When orthorhombic ordered Sn$_{0.25}$Ge$_{0.125}$Si$_{0.625}$ (Amm2) is calculated with DFT (PBEsol), the bulk modulus is 73 GPa. We ran DFT (PBE) on a neutral oxygen-site vacancy (site 3 of 6) in trigonal Zn$_{5}$MgO$_{6}$ (P3m1) (36-atom cell, chemical potentials of the pure elements) and found that its formation energy is 5.21 eV. When monoclinic W$_{3}$Ta$_{2}$Ti(100) (P2/m) (8.4 Å thin film) is calculated with DFT (r2SCAN), the work function is 3.87 eV. When substitutional germanium on the phosphorus site (site 8 of 8) in monoclinic ordered In$_{0.375}$Al$_{0.625}$P (Cm) (1 out of 16) is calculated with DFT (PBEsol), the substitution energy is 1.86 eV. When orthorhombic ordered Zr$_{0.5}$Ti$_{0.5}$Si(100) (Pmn2$_{1}$) (5.6 Å thin film) is calculated with DFT (PBEsol), the surface energy is 2.07 J/m². When monoclinic Cu$_{2}$SrN$_{2}$(110) (P2/m) (12.5 Å thin film) is calculated with DFT (PBE), the work function is 2.93 eV. We ran DFT (PBEsol) on rhombohedral MnCdS$_{2}$(11$\bar{2}$0) (R3m) (6.1 Å thin film) (remark: not the ground state) and found that its electron affinity is 4.47 eV. When neutral hydrogen in an interstitial position in hexagonal BiAgBa (P6$_{3}$/mmc) (24-atom supercell) is calculated with WC (remark: doubtful), the net spin moment of the cell is 0.000 μB and the largest spin moment on one atom is 0.000 μB. When trigonal Cu$_{3}$Pt$_{2}$NiIr$_{3}$ (P31m) is calculated with DFT (PBE), the density is 16.36 g/cm³, the mean distance to the nearest neighbour is 2.639 Å, the lattice constant a is 4.677 Å, the lattice constant c is 6.517 Å, the mean distance from Ni to its 12 nearest neighbours is 2.686 Å and the mean distance from Pt to its 12 nearest neighbours is 2.695 Å. We ran MACE-MPA-0 (machine-learned potential) on a neutral cesium-site vacancy (site 2 of 2) in trigonal PtIrCs$_{4}$F$_{12}$ (P$\bar{3}$m1) (36-atom cell, chemical potentials of the pure elements) and found that its formation energy is 4.44 eV. When cubic ZnCuNi$_{2}$(110) (Fm$\bar{3}$m) (4.0 Å thin film) is calculated with DFT (PBE), the surface energy is 1.55 J/m². When the (010) surface of PtNiSi2 (Pmc21) (11.6 Å film) is calculated with r2SCAN+SOC, the density of states within about 0.2 eV of the Fermi level is 0.462 states/eV per atom. We ran MACE-MPA-0+D3(BJ) (machine-learned potential) on rhombohedral InScO$_{3}$ (R3c) and found that its shear modulus (Hill average) is 73.28 GPa, its Young's modulus (Hill average) is 192.2 GPa, its elastic constant C11 is 283.4 GPa, its elastic constant C12 is 141.7 GPa, its elastic constant C13 is 110.9 GPa and its elastic constant C33 is 242.9 GPa. We ran PW91 on Pb2Ti2O5S (Amm2) and found that its volume is 15.9 Å³ per atom. When a sheet of 3R-MoSe2 (R3m) (3 layers) is calculated with optB88-vdW (remark: doubtful), the electron affinity is 4.13 eV. We ran DFT (PBEsol) on monoclinic MoTa$_{6}$(001) (C2/m) (21.7 Å thin film) and found that its work function is 3.85 eV. When a neutral tin-site vacancy (next to 6 Ag and 3 Sc) in trigonal SnAgSc (P31m) (27-atom cell, chemical potentials of the pure elements) is calculated with r2SCAN+D3(BJ)-ATM (remark: doubtful: it includes the strain energy of another functional's geometry), the formation energy is 1.86 eV. When the (010) surface of PtPdSi2 (P21/m) (5.3 Å film) is calculated with PET-OMat-S (machine-learned potential), the surface energy is 1.29 J/m². When a neutral tellurium-on-zinc antisite defect in rhombohedral ZnGe$_{2}$SiTe$_{2}$ (R3m) (24-atom supercell) is calculated with DFT-LDA, the density of states within about 0.4 eV of the Fermi level is 0.230 states/eV per atom. Measurements on Ga1.5Al0.5O3 (alloy, monoclinic beta, C2/m) find a band gap of 5.15 eV (film, XPS energy loss onset). When a neutral gallium-on-aluminum antisite defect in rhombohedral ordered Ga$_{1.5}$Al$_{0.5}$O$_{3}$ (R3) (40-atom supercell) is calculated with HSE06@PBE, the calculated widest gap near the Fermi level is 4.586 eV and the calculated gap between filled and empty levels is 4.586 eV. When monoclinic SnSi$_{3}$CGe$_{3}$ (Cm) is calculated with DFT (r2SCAN) (remark: doubtful: it includes the strain energy of another functional's geometry), the formation energy is 0.17 eV per atom. When a nanosheet of 1T-NbS$_{2}$ (1 layer thick) is calculated with PBE+D3(BJ), the cleavage energy is 0.60 J/m². When substitutional indium on the tin site in trigonal SnPb$_{2}$Se$_{3}$ (P$\bar{3}$m1) (1 out of 4) is calculated with DFT-LDA (remark: doubtful: it includes the strain energy of another functional's geometry), the substitution energy is 0.24 eV. When monoclinic Al$_{5}$Ga (C2/m) is calculated with BLYP (remark: doubtful: it includes the strain energy of another functional's geometry), the formation energy is 0.06 eV per atom. When substitutional zinc on the thallium site in rhombohedral Tl$_{3}$SbTe$_{3}$ (R3m) (with 16.7% zinc) is calculated with DFT (PBE), the calculated widest gap near the Fermi level is 0.409 eV and the calculated gap between filled and empty levels is 0.000 eV. We ran PET-OMat-S (machine-learned potential) on monoclinic ZrHf$_{2}$CN$_{2}$ (Pm) and found that its shear modulus (Hill average) is 151.7 GPa, its Young's modulus (Hill average) is 375.8 GPa, its highest zone-centre vibration of the computed cell is 612.8 cm⁻¹, its energy of mixing from Hf3CN2 and Zr3CN2 in the P21/m structure is -0.562 meV/atom, its Poisson's ratio (Hill average) is 0.239 and its longitudinal speed of sound in a polycrystal is 6.299 km/s. We ran DFT (PBEsol) on Ni12Al2BiSb (Fmm2, No. 42) and found that its density of states within about 0.4 eV of the Fermi level is 0.805 states/eV per atom. We ran PBE+D3(BJ) on a sheet of rhombohedral Bi2Se3 (R-3m) (1 layer) and found that its mean distance to the nearest neighbour is 2.899 Å, its height between the outermost atoms is 7.046 Å and its lattice constant a is 4.117 Å. We ran DFT (PBEsol) on cubic Ru$_{2}$TaSc(110) (Fm$\bar{3}$m) (6.7 Å thin film) and found that its mean distance to the nearest neighbour is 2.641 Å, its distance between the film's outermost nuclei is 4.916 Å and its shortest distance between two atoms is 2.592 Å. In experiments on TaLiO3 (R3c), the volume is 10.57 Å³/atom (293 K, diffraction). When LiNbO3-type TaLiO$_{3}$ is calculated with DFT (PBEsol), the volume is 10.5 Å³ per atom. We ran hybrid DFT (HSE06) on a nanosheet of trigonal ordered In$_{0.5}$Ga$_{0.5}$S (P3m1) (2-layer) and found that its calculated band gap is 2.38 eV. We ran DFT (PBE) on Ga substituting for Cd (site 3 of 3) in Cd3ZnSeTe3 (R3m) (1 in 12) and found that its substitution energy is 0.78 eV.